DFT results

CsKNa2Te2 [Pmma] / DFT (r2SCAN) / average volume per atom 38.1 Å3/atom
CuSiNS [R3m] / DFT (PBEsol) / average volume per atom 18.8 Å3/atom
B11 TiAu [P4/nmm], +1.5% biaxial strain in the (110) plane / DFT (PBEsol) / average volume per atom 16.7 Å3/atom; vs measured: unstrained TiAu (Pm-3m): volume = 17.23 Å³/atom (diffraction)
MgBe2S3 [Cc] / PET-MAD-S 1.6 (machine-learned potential) / average volume per atom 16.9 Å3/atom
AgSc₂AsSe₂ [I4̄m2] / DFT (r2SCAN) / average volume per atom 27.8 Å3/atom
C5N4 [R3c] / rev-vdW-DF2 / average volume per atom 14.0 Å3/atom
K₂PbCd₂Te₄ [C2/m], uniaxially strained by -2% along [100] / DFT (r2SCAN) / average volume per atom 35.5 Å3/atom
Ag₅Au₃ [P2/m] / N12 / average volume per atom 17.2 Å3/atom
Ti₄IrNi₃ [R3̄m], ε_biax = -1.6% in the (0001) plane / r2SCAN+rVV10 / average volume per atom 13.5 Å3/atom
HfZr₂Ru₄Ge₂Si₂ [Immm] / hybrid DFT (HSE06) / average volume per atom 15.8 Å3/atom
Ba₃PbO₄ [Cmmm] / DFT-LDA / average volume per atom 19.2 Å3/atom
WTi₃O₈ [Immm], ε_biax = -1.2% in the (001) plane / MACE-MPA-0 (machine-learned potential) / average volume per atom 10.9 Å3/atom
LaPtBiO [P4/nmm] / DFT (r2SCAN) / average volume per atom 21.3 Å3/atom
Co₆Pt₂FeNi [Amm2] / DFT (PBEsol) / average volume per atom 11.7 Å3/atom
Cd₅MgS₃Se₃ [P3m1] / r2SCAN+D3(BJ) / average volume per atom 26.3 Å3/atom
Zr2MoSi2 [P4/mbm] / DFT (r2SCAN) / average volume per atom 17.1 Å3/atom
C₂₈H₁₆N₂ [C2/c], under 6 GPa / PET-MAD-S 1.6+D3(BJ) (machine-learned potential) / average volume per atom 8.0 Å3/atom; vs measured: C28H16N2 (C2/c) at ambient pressure: volume = 10.38 Å³/atom (190 K, diffraction)
YGeTaO₆ [P312] / DFT (r2SCAN) / average volume per atom 12.2 Å3/atom
FeGa₃ [P4₂/mnm], uniaxially strained by +1.5% along [100] / MACE-MPA-0+D3(BJ) (machine-learned potential) / average volume per atom 15.3 Å3/atom; vs measured: unstrained FeGa3 (P42/mnm): volume = 16.07 Å³/atom (diffraction)
HfNi4Hg [F-43m] / DFT (r2SCAN) / average volume per atom 13.2 Å3/atom
CuSiF₆ [P3̄1c] / r2SCAN+rVV10 / average volume per atom 10.2 Å3/atom
TaNbZn4Tl2 [P4/mmm] / DFT (r2SCAN) / average volume per atom 17.1 Å3/atom
BaPbSc₄O₈ [F4̄3m] / hybrid DFT (HSE06) / average volume per atom 14.7 Å3/atom
XeF₄ [I4/m] / rVV10 / average volume per atom 15.7 Å3/atom
MgSc₃O [Cmcm] / SevenNet-l3i5 (machine-learned potential) (remark: doubtful: it relaxed to a cell whose proportions differ from the given one's by over 8%) / average volume per atom 18.4 Å3/atom
ZrHf2SiC4 [R3m] / PET-OMat-S (machine-learned potential) / average volume per atom 11.7 Å3/atom
Bi₄Ge₃O₁₂ [I4/mmm], uniaxially strained by +4.5% along [110] / r2SCAN+D3(BJ) / average volume per atom 12.0 Å3/atom; vs measured: unstrained Bi4Ge3O12 (I-43d): volume = 15.34 Å³/atom (diffraction)
Hf2Pb [I4/mcm] / DFT (r2SCAN) / average volume per atom 22.9 Å3/atom
In₆GaAs₆Sb [R3m] / DFT (r2SCAN) / average volume per atom 28.6 Å3/atom
Pd₃Au₂AgPb₂ [Amm2] / DFT (r2SCAN) / average volume per atom 18.6 Å3/atom
Sn₅C₄O [Immm], ε_biax = -1.5% in the (001) plane / DFT (PBEsol) / average volume per atom 13.5 Å3/atom
HfTiFe3P2 [R3m] / MACE-MPA-0 (machine-learned potential) / average volume per atom 12.6 Å3/atom